Calculated properties

r2SCAN predicts that Ti2ZrC (P63/mmc) has an energy of formation of -0.55 eV per atom.
PBEsol gives MgCd7S8 (P3m1) an energy of formation of -0.74 eV per atom.
LDA predicts that CsTlCaBrI3 (Imm2) has an energy of formation of -1.64 eV per atom.
PET-OMAD-S (machine-learned potential) gives MgHg2S3 (Cmc21) an energy of formation of -0.60 eV per atom.
r2SCAN gives Sr3CaRu4P4 (I4mm) an energy of formation of -0.95 eV per atom.
PBEsol gives LiGeSb (P63mc) an energy of formation of -0.18 eV per atom.
BLYP predicts that IrGe (P4/nmm) has an energy of formation of 0.03 eV per atom. Experimentally, IrGe (Pnma) has a formation enthalpy of -66.21 kJ/mol (direct synthesis calorimetry).
PET-MAD-S 1.6 (machine-learned potential) predicts that Ac4AsPH4Br2 (C2/m) has an energy of formation of -1.45 eV per atom.
mBEEF gives In2B4As3Sb3 (P3m1) an energy of formation of 0.22 eV per atom.
WC predicts that BaB2SiS6 (P1) (remark: doubtful: it includes the strain energy of another functional's geometry) has an energy of formation of -0.94 eV per atom.
PBEsol predicts that Be2Hg4TeSe5 (Cm) has an energy of formation of -0.34 eV per atom.
HSE06 gives ZrAg2In4 (P4/mmm) an energy of formation of -0.19 eV per atom.
PET-OMat-S (machine-learned potential) gives Sc2AsTe (P63/mmc) an energy of formation of -1.35 eV per atom.
r²SCAN+SOC gives LaPdIn2Si (Imm2) an energy of formation of -0.63 eV per atom.
r2SCAN gives BaSr3Zn4In4 (Pm) an energy of formation of -0.43 eV per atom.
HSE06+D3(BJ) gives Ag2Ga2S3Te (P3m1) an energy of formation of -0.08 eV per atom.